Computed values

Calculations on defect stannite HgIn2Te4 with GGA-PBE yield an electronic dielectric constant of 11.6. As measured, it has an electronic permittivity of 8.53 (defect stannite, single crystal, along c, 300 K, infrared reflectivity). Calculations on KO3V in Pbcm with revPBE+D3 yield an electronic dielectric constant of 3.25. With r²SCAN, we obtain for Ba3O15Sr2Ti5 in C2/m (geometry from r2SCAN plus rVV10 nonlocal correlation) an electronic dielectric constant of 5.88. Calculations on KClO4 in Pnma with revPBE+D3 yield an electronic dielectric constant of 2.18. With HSE, we obtain for O5PTiTl in Pna21 an electronic dielectric constant of 3.86. With revPBE, we obtain for rock-salt CsF an electronic dielectric constant of 2.17. Experiment gives it an electronic permittivity of 2.17 (low temperature). Calculations on BeAl2O4 in Pnma with HSE06+D3 yield an electronic dielectric constant of 2.96. Calculations on NaCl-type OSr with revPBE yield an electronic dielectric constant of 3.75. In the lab, it shows an electronic permittivity of 3.31 (square of refractive index). Calculations on ilmenite CoO3Ti with HSE06+D3 (remark: D3 may have made this false) yield an electronic dielectric constant of 5.17. As measured, CoO3Ti (R-3) has an electronic permittivity of 5.18 (ilmenite, single crystal, in the basal plane, 300 K, far-infrared reflectivity fit). With HSEsol, we obtain for SrGa2O4 in P21/c an electronic dielectric constant of 3.06. With r²SCAN, we obtain for rock-salt NaF in Fm-3m an electronic dielectric constant of 1.82. In the lab, it shows an electronic permittivity of 1.7 (table mostly at 300 K). With GGA-PBEsol, we obtain for Li2SO4·H2O in P21 an electronic dielectric constant of 2.29. With r²SCAN+rVV10, we obtain for rock-salt SrSe in Fm-3m an electronic dielectric constant of 4.73. In experiments on SrSe (Fm-3m), the electronic permittivity is 4.8 (rock-salt). Calculations on In2Te3 in Imm2 with HSEsol yield an electronic dielectric constant of 8.79. Calculations on AlNdO3 perovskite in R-3c with RPBE yield an electronic dielectric constant of 4.54. Calculations on YAP (AlO3Y) with r²SCAN+D3 yield an electronic dielectric constant of 3.85. In experiments on it, the electronic permittivity is 3.625 (orthorhombic distorted perovskite (Pbnm), single crystal, along b, 300 K, spectroscopic ellipsometry). Calculations on IIn in Cmcm with GGA-PBE yield an electronic dielectric constant of 8.34. Experiment gives it an electronic permittivity of 7.7. Calculations on RbCoF3 in Pm-3m with GGA-PBE yield an electronic dielectric constant of 3.09. In the lab, RbCoF3 (Pm-3m) shows an electronic permittivity of 2.18 (infrared reflectivity fit). Calculations on gray Se with RPBE (remark: it relaxed far from the starting structure) yield an electronic dielectric constant of 3.60. As measured, Se (P3221) has an electronic permittivity of 7 (gray (trigonal), in the basal plane, high frequency). With r²SCAN+U with independent particles and G0W0's gap, we obtain for perovskite F3MnRb (structure optimized with r2SCAN+U) an electronic dielectric constant of 2.19. As measured, it has an electronic permittivity of 2.1 (300 K, infrared reflectivity). Calculations on orthorhombic S3Sb2 with RPBE (remark: it relaxed far from the starting structure) yield an electronic dielectric constant of 7.01. Experimentally, it has an electronic permittivity of 9.5 (along c, 320 K, infrared reflectance). Calculations on columbite MgNb2O6 with DFT-LDA yield an electronic dielectric constant of 4.98. With revPBE+D3, we obtain for rock-salt MgS in Fm-3m an electronic dielectric constant of 5.34. As measured, MgS (Fm-3m) has an electronic permittivity of 5.11 (rock-salt). Calculations on langasite-type Ga3O14Si2Sr3Ta with DFT-LDA yield an electronic dielectric constant of 3.50. With r²SCAN+U with independent particles and G0W0's gap, we obtain for NiO in Fm-3m (structure optimized with r2SCAN+U) an electronic dielectric constant of 5.26. When it is measured, the electronic permittivity is 5.43. With PBE+D3, we obtain for Ba2O7Si2Zn in C2/c an electronic dielectric constant of 3.18. With PBE0, we obtain for eulytine (Bi4O12Si3) an electronic dielectric constant of 3.67. With HSE, we obtain for BaMnO3 in P63mc (structure optimized with r2SCAN+U) (remark: on the structure from r²SCAN+U) an electronic dielectric constant of 4.54. Calculations on chalcopyrite As2CdGe (geometry from r2SCAN plus rVV10 nonlocal correlation) with r²SCAN+rVV10 with independent particles and r²SCAN+rVV10's gap yield an electronic dielectric constant of 15.2. Measurements on it find an electronic permittivity of 12.984 (chalcopyrite, along c). Calculations on BaFeF4 in Cmc21 with GGA-PBE yield an electronic dielectric constant of 2.75. With HSE06+D3, we obtain for Ba2TbNbO6 in I4/m an electronic dielectric constant of 4.25. Calculations on BiMg2VO6 in Pnma (on the r2SCAN+rVV10 structure) with r²SCAN yield an electronic dielectric constant of 3.81.